DFT results

DFT-PBEsol gives tetragonal AlB<sub>2</sub>N<sub>2</sub>P (I-4m2) a mean atomic volume of 9 A^3/atom.
In experiments on unstrained NiAs (P63/mmc), the volume is 14.07 Å³/atom (diffraction). DFT-r2SCAN predicts that nickeline (NiAs) (P63/mmc) (+2% biaxial strain in the (0001) plane) has a mean atomic volume of 14 A^3/atom.
In experiments on Ta2C (P-3m1), the volume is 13.77 Å³/atom (293 K, diffraction). DFT-PBEsol predicts that alpha-tantalum hemicarbide has a mean atomic volume of 14 A^3/atom.
Experiment gives BaMg2Sb2 (P-3m1) a volume of 31.92 Å³/atom (diffraction). DFT-PBEsol predicts that monoclinic BaMg<sub>2</sub>Sb<sub>2</sub> (C2/m) has a mean atomic volume of 32 A^3/atom.
BLYP+D3(BJ) predicts that Ba2PI (R-3m) has a mean atomic volume of 40 A^3/atom.
RPBE predicts that cubic Sn<sub>2</sub>SiO<sub>4</sub> (Fd-3m) has a mean atomic volume of 15 A^3/atom.
PET-MAD-S 1.6 (machine-learned potential) predicts that trigonal MgBeSe<sub>2</sub> (P3m1) has a mean atomic volume of 22 A^3/atom.
WC gives half-Heusler LiMgP (F-43m) a mean atomic volume of 18 A^3/atom.